Benchmark for Lu2Si2O7 (P41212)

Volume
- experiment: 11.70 Å³/atom (293 K, diffraction)
- calculated, DFT-r2SCAN: 11.67 Å³/atom
- calculated, DFT-HSE06: 11.75 Å³/atom

Lattice constant c
- experiment: 11.954 Å (293 K, diffraction)
- calculated, DFT-HSE06: 11.98 Å

Lattice constant a
- experiment: 6.562 Å (293 K, diffraction)
- calculated, DFT-HSE06: 6.571 Å